Computed values

With DFT-PBEsol, we obtain for trigonal potassium germanium fluoride (uniaxial strain ε = -1.5% along [0001]) a theoretical min. direct gap of 6.052 eV.

With DFT-HSE06, we obtain for orthorhombic CsRbSnBrI5 [Imm2] a theoretical min. direct gap of 0.812 eV.

With DFT-PBE, we obtain for triclinic TeSe5 [P1] (uniaxial strain ε = -1% along [001]) a theoretical min. direct gap of 0.341 eV.

Calculations on 2H-gallium(III) antimonide with mBJ yield a theoretical min. direct gap of 0.747 eV. When GaSb (P63mc) is measured, the band gap is 0.84 eV (nanostructure, monochromated valence EELS onset).